Computed values

| Crystal | Space group | System | lab value | Functional | Remark | Result |
|---|---|---|---|---|---|---|
| CsTl2I3 | P-3m1 | on the lattice of CsK2I3 | - | PBEsol | without LO-TO splitting | top zone-centre optical mode 77 1/cm |
| Ca2Sb2O7 | C2/m | - | - | PBEsol | - | static εr 10.0 |
| Ag7AuSn2Sb2 | Fmm2 | - | - | PBEsol | - | formation enthalpy -0.01 eV per atom |
| Al5As4Sb | Imm2 | - | - | v2-sregTM | - | CBM effective mass 0.33 mₑ |
| TaNi2Si2 | I4/mmm, tetragonal | - | - | r²SCAN+rVV10 | - | formation enthalpy -0.53 eV per atom |
| ordered Hf0.5Ti0.5O2 | Pmn2_1, orthorhombic | - | HfTiO4 (orthorhombic alpha-PbO2 type, disordered, Pbcn): formation enthalpy = -2034 kJ/mol (powder, 298 K, oxide-melt solution calorimetry with tabulated oxide enthalpies) | PBEsol | - | formation enthalpy -3.30 eV per atom |
| DyIrSi3 | I4mm, tetragonal | - | - | SevenNet-0 (machine-learned potential) | - | formation enthalpy -0.79 eV per atom |
| Ba3BrCl5 | Amm2, orthorhombic | - | - | r2SCAN | - | maximum zone-centre vibrational frequency of the computational cell 208.0 1/cm; ΔH_mix relative to BaBr2 (P-62m) and BaCl2 (P-62m) 18.37 meV/atom |
| indium(II) sulfide (InS) | Pnnm, orthorhombic | - | smallest direct gap = 2.45 eV (single crystal, 290 K, electroreflectance) | PBEsol | - | calculated smallest direct gap 1.467 eV |
| Ca2SeTe | R3m | - | - | PET-MAD-S 1.6+D3(BJ) (machine-learned potential) | - | Tr(κL)/3 at 300 K 2.822 W/(m·K); lattice thermal conductivity perpendicular to the c axis at 300 K 3.172 W/(m·K); c-axis lattice thermal conductivity at 300 K 2.123 W/(m·K); average lattice thermal conductivity of the isotopically pure crystal at 300 K 2.873 W/(m·K) |
| CsCl-type LuHg | - | - | - | PET-OMAD-S (machine-learned potential) | - | bulk modulus B0 75 GPa |
| bismuth scandium oxide (BiScO3) | R3c, rhombohedral | - | - | evGW@r²SCAN | - | calculated smallest direct gap 4.588 eV |